Calculated properties

Crystal, Symmetry, Case, Method, Result, lab value
Ca3TbMn4O12, Pm, -, PBE+U, lattice parameter along the a axis 5.339 Å; cell length b 7.577 Å; c 5.458 Å; lattice parameter β (conventional cell) 90.20 degrees, -
Pb3Ti2SnO9, Pm, "ε_[010] = -0.8%, uniaxial", DFT (PBE), lattice parameter along the a axis 6.273 Å; cell length b 3.832 Å; c 9.175 Å; theoretical density 7.420 g/cm^3; mean distance to the closest neighbouring atom 2.025 Å; distance from lead to the closest atom in its first coordination shell 2.458 Å, -
gray tin (Sn), -, -, DFT (PBEsol), lattice parameter along the a axis 6.522 Å; theoretical density 5.683 g/cm^3; mean distance to the closest neighbouring atom 2.824 Å; distance from tin to the closest atom in its first coordination shell 2.824 Å; d_max from Sn to its first coordination shell 2.824 Å, "a = 6.491 Å (α, diamond, 298 K), density 5.75 g/cm³ (gray tin)"
Ba2ScNbO6, P4/mmm, "ε_[110] = +1%, uniaxial", DFT (r2SCAN), lattice parameter along the a axis 4.131 Å; c 8.286 Å; theoretical density 5.971 g/cm^3; mean distance to the closest neighbouring atom 2.177 Å; distance from niobium to the closest atom in its first coordination shell 1.936 Å; d_max from Nb to its first coordination shell 2.066 Å, -
ZrNbRu2Si2, Pm, -, DFT (PBE), lattice parameter along the a axis 6.605 Å; cell length b 3.738 Å; c 11.26 Å; theoretical density 7.929 g/cm^3; mean distance to the closest neighbouring atom 2.549 Å; lattice parameter β (conventional cell) 90.42 degrees, -
Zr9Ni2P4, P4/mbm, -, DFT (PBE), lattice parameter along the a axis 12.07 Å; c 3.677 Å, "a = 12.086, c = 3.643 Å (296 K, diffraction)"
Sn3Ge3N8, Pm, (001)-plane biaxial strain: -2%, DFT (PBEsol), lattice parameter along the a axis 8.103 Å; cell length b 3.177 Å; c 8.512 Å; theoretical density 5.872 g/cm^3; mean distance to the closest neighbouring atom 1.888 Å; distance from germanium to the closest atom in its first coordination shell 1.821 Å, -
TaCu, C2/m, (010)-plane biaxial strain: +2%, DFT (PBE), lattice parameter along the a axis 12.80 Å; cell length b 4.104 Å; c 6.851 Å; theoretical density 12.86 g/cm^3; mean distance to the closest neighbouring atom 2.541 Å; distance from copper to the closest atom in its first coordination shell 2.414 Å, -
GaP, R-3m, -, DFT (PBEsol), lattice parameter along the a axis 3.832 Å; c 19.07 Å; theoretical density 4.136 g/cm^3; mean distance to the closest neighbouring atom 2.287 Å, "GaP (zincblende, F-43m): density 4.13 g/cm³ (300 K)"
Ti3NbN4, I4/mmm, -0.5% biaxial strain in the (110) plane, DFT (PBE), lattice parameter along the a axis 4.294 Å; c 8.545 Å; theoretical density 6.167 g/cm^3; mean distance to the closest neighbouring atom 2.122 Å; distance from titanium to the closest atom in its first coordination shell 2.095 Å; d_max from Ti to its first coordination shell 2.147 Å, -
ScRuP, P-62m, (0001)-plane biaxial strain: -2%, DFT (PBE), lattice parameter along the a axis 6.429 Å; c 3.694 Å; theoretical density 6.668 g/cm^3; mean distance to the closest neighbouring atom 2.516 Å; distance from phosphorus to the closest atom in its first coordination shell 2.427 Å; d_max from P to its first coordination shell 2.676 Å, -
Ni2GeSi, Pmm2, "ε_[100] = -1%, uniaxial", DFT (PBE), lattice parameter along the a axis 3.173 Å; cell length b 3.298 Å; c 4.801 Å; theoretical density 7.210 g/cm^3; mean distance to the closest neighbouring atom 2.367 Å; distance from silicon to the closest atom in its first coordination shell 2.336 Å, -